r2SCAN+SOC gives Lu2O3 (P-3m1, no. 164) (at 8 GPa) a theoretical E_gap of 4.7 eV. In the lab, Lu2O3 (Ia-3) at ambient pressure shows a band gap of 5.5 eV.

DFT-LDA gives HgPbSSe (P3m1, no. 156) a theoretical E_gap of 0.6 eV.

DFT (r2SCAN) gives GeSi4Sn3 (P2, no. 3) (-1.2% uniaxial strain parallel to [001]) (remark: doubtful: the gap is so narrow that the bands may be crossed or inverted) a theoretical E_gap of 0.0 eV.

hybrid DFT (HSE06) predicts that CaHPZn (R-3m, no. 166) has a theoretical E_gap of 1.4 eV.

r2SCAN0 gives YBrCl2 (P1) a theoretical E_gap of 6.4 eV.

hybrid DFT (HSE06) predicts that LaSeF (P-6m2) has a theoretical E_gap of 2.2 eV. Experimentally, LaSeF (P4/nmm) has a band gap of 2.3 eV (powder, diffuse reflectance).

DFT-LDA predicts that Mg3S4Zn (Cmmm, no. 65) has a theoretical E_gap of 1.0 eV.

OFR2 gives Cd2S4Si (I-42m, no. 121) (at the lattice parameters of Hg2SiS4) a theoretical E_gap of 2.3 eV.

r2SCAN0 gives wurtzite CdSe ((0001) biaxial strain, ε_∥ = -1.5%, ε_⊥ = 0) a theoretical E_gap of 2.7 eV. When unstrained CdSe (hexagonal, P63mc) is measured, the band gap is 1.75 eV (293 K).

hybrid DFT (HSE06) predicts that LuTaO4 (P2/c) (+0.8% uniaxial strain along [010]) has a theoretical E_gap of 6.1 eV.

GW (G0W0@HSE06) predicts that As2KTa (I-42d, no. 122) has a theoretical E_gap of 1.1 eV.

HSEsol gives L12 Al3Ti (Pm-3m, no. 221) ([110]–[001] shear strain: +4.5%) a theoretical E_gap of 0.0 eV. In the lab, unstrained Al3Ti (phase not stated) shows a band gap of 0 eV (metallic, no gap).

hybrid DFT (HSE06) gives BaMgPd2Zn2 (P-3m1, no. 164) (under biaxial strain of +1% in the (11-20) plane) a theoretical E_gap of 0.0 eV.

mTASK gives CaN2Sn (I-42d, no. 122) a theoretical E_gap of 2.7 eV. Experimentally, CaN2Sn (R-3m) has a band gap of 2.3 eV (UV-vis diffuse reflectance).

HSE06+D3(BJ) predicts that 1T-Te2V (P-3m1, no. 164) ([1-100]–[11-20] shear strain: +4.5%) has a theoretical E_gap of 0.0 eV.

HSEsol gives La2Mg2Pd (I4/mmm, no. 139) a theoretical E_gap of 0.0 eV.

HSE03 gives Hf2S5SeTi (P1, no. 1) a theoretical E_gap of 1.1 eV.

DFT (PBEsol) predicts that BaCa2O4Sr (P4/mmm, no. 123) has a theoretical E_gap of 2.2 eV.

DD-RSH-CAM gives YScIn2N4 (Pmm2) (-2% uniaxial strain along [001]) a theoretical E_gap of 2.5 eV.

DFT (r2SCAN) predicts that high-pressure delta-O5V2 has a theoretical E_gap of 1.6 eV. In the lab, O5V2 (orthorhombic alpha-O5V2, Pmmn) shows an optical gap of 2.47 eV (powder, UV-Vis absorption).

HISS predicts that Au2MgY (Fm-3m, no. 225) has a theoretical E_gap of 0.0 eV.

vdW-DF3-opt2 gives Al2PSb (Pmn2_1, no. 31) a theoretical E_gap of 0.5 eV.

hybrid DFT (HSE06) gives AlGaSeTe3Zn (P1, no. 1) a theoretical E_gap of 2.2 eV.

DFT (PBEsol) predicts that K2PdSe2 (Immm, no. 71) has a theoretical E_gap of 0.8 eV.

r2SCAN0 predicts that Cl4Cs2RbTl (I4/mmm, no. 139) (-1% uniaxial strain parallel to [001]) has a theoretical E_gap of 5.9 eV.

hybrid DFT (HSE06) predicts that WMoTe3Se (Cm) has a theoretical E_gap of 0.9 eV.

hybrid DFT (HSE06) predicts that F6HgRbSc (P312, no. 149) has a theoretical E_gap of 5.4 eV.

HSE06+D3 predicts that ClIrO (P3m1, no. 156) has a theoretical E_gap of 2.3 eV.

hybrid DFT (HSE06) predicts that BeGe2MgP4 (I-4, no. 82) has a theoretical E_gap of 1.9 eV.

hybrid DFT (HSE06) gives AsGa4NP2 (Cm, no. 8) a theoretical E_gap of 0.5 eV.

N12 gives AlN3ScY (P3m1, no. 156) (uniaxial strain ∥ [1-100]: +1.6%, transverse dimensions constant) a theoretical E_gap of 0.2 eV.

hybrid DFT (HSE06) predicts that TaNbCo2Si2 (P-4m2) (-0.75% biaxial strain in the (001) plane) (remark: doubtful: the step to a band edge, which was taken from another method's bands, may not hold here) has a theoretical E_gap of 1.7 eV.